Simulation summary

formula, space group, system, method, remark, "theoretical direct gap E_g,dir [eV]", measured
monoclinic Ge2O8SiSn, C2/m, "+3% biaxial strain in the (001) plane, other dimensions held", DFT-LDA, -, 1.352, -
cubic I3PbTl, Pm-3m, -, HSE06 hybrid DFT, -, 2.003, I3PbTl (Cmcm): band gap 2.3 eV
monoclinic CdIn2Mg2O8Si, Cm, -1.6% biaxial strain in the (001) plane, r2SCAN meta-GGA, -, 2.062, -
ScCuSTe, Pmm2, "-3% uniaxial strain along [001], other dimensions held", HSE06 hybrid DFT, doubtful: the gap is so narrow that the bands may be crossed or inverted, 0.438, -
orthorhombic BiLiSeTe, Pmn21, +3% uniaxial strain along [001], PBE0@PBE, -, 2.113, -
Pb2SnTiO6, Pmm2, -, HSEsol, -, 3.010, -
cubic O2Si, Fd-3m, "+2.4% uniaxial strain along [111], other dimensions held", HSE06@PBE, -, 7.018, "unstrained O2Si (P42/mnm): optical gap 8.75 eV (single crystal, 290 K, optical absorption threshold)"
orthorhombic GeO4Si, Cmmm, +2% uniaxial strain along [100], HSE06@PBE, -, 4.935, -